DFT results

Compound, Symmetry, System, Theory, Remark, Highest zone-center phonon [cm-1], experimental value
La2FeHfS6, Fm-3m, -, DFT-PBEsol, without LO-TO splitting, 497, -
RuNi, P4/mmm, -, DFT (LDA), without LO-TO splitting, 249, -
gallium arsenide (GaAs), -, +1.5% uniaxial strain along [110], DFT-PBE, without LO-TO splitting, 251, unstrained GaAs (F-43m): highest zone-centre phonon 267.5 cm⁻¹ (zone-centre TO phonon)
Ba2ZrTiO6, Fm-3m, at 10 GPa, DFT-PBE, without LO-TO splitting, 817, -
InVC2, P63mc, -, DFT-PBE, without LO-TO splitting, 880, -
Cs2CdSnBr2Cl4, I4/mmm, -, rev-vdW-DF2, without LO-TO splitting, 242, -
VO2, Fm-3m, at 6 GPa, MACE-MPA-0 (machine-learned potential), without LO-TO splitting, 460, "VO2 (low-temperature phase, P21/c) at ambient pressure: highest zone-centre phonon 710 cm⁻¹ (infrared-active, E perpendicular to a_m, infrared spectroscopy)"
OsPt2, Immm, -, DFT-PBE, without LO-TO splitting, 167, -
zirconium titanate (ZrTiO4), I-4m2, -1.5% uniaxial strain along [001], DFT-PBE, without LO-TO splitting, 632, "unstrained ZrTiO4 (alloy, Pbcn): highest zone-centre phonon 799 cm⁻¹ (Raman spectroscopy)"
AlB2-type niobium diboride, P6/mmm, -, PET-OMat-S (machine-learned potential), without LO-TO splitting, 767, -
B2TaNbO8, I-4m2, -, MACE-MPA-0 (machine-learned potential), without LO-TO splitting, 940, -
HfMo2N3, P-6m2, -, PET-MAD-S 1.6 (machine-learned potential), without LO-TO splitting, 552, -